DFT results

Crystal & Symmetry & System & experiment & Theory & Remark & Calculated smallest direct gap [eV] \\
\hline
InAl2Sb3 & P3m1 & -0.5% uniaxial strain along [0001] & - & HSE06@PBE & - & 1.411 \\
w-BN & P63mc & +3% biaxial strain in the (0001) plane & BN (hexagonal layered, P63/mmc): smallest direct gap = 6.36 eV (film, 300 K, photocurrent excitation spectroscopy) & GW (G0W0@PBE) & - & 9.620 \\
ordered Sn$_{0.5}$Si$_{0.25}$Ge$_{0.25}$O$_2$ & P1, triclinic & +0.8% (010) biaxial strain & - & r2SCAN & - & 3.224 \\
ScPb$_2$NbO$_6$ & Amm2, orthorhombic & +2% (100) biaxial strain & unstrained ScPb2NbO6 (alloy, Pm-3m): band gap = 3.2 eV (optical absorption edge) & HSEsol & - & 3.773 \\
ordered Sn$_{0.5}$Ge$_{0.5}$Si$_2$N$_4$ & Pm, monoclinic & +1.2% [100] uniaxial strain & - & HSE06@PBE & - & 4.088 \\
Ga$_2$AlP$_3$ & Cc, monoclinic & +2.25% [001] uniaxial strain, lateral dimensions fixed & - & PBEsol & - & 1.895 \\
MgSnP$_2$ & R3m, rhombohedral & - & - & HSE06 & - & 0.441 \\
AuGaI$_4$ & C2/m, monoclinic & external pressure of 3 GPa & - & PBE+D3(BJ) & doubtful: the gap is so narrow that the bands may be crossed or inverted & 0.390 \\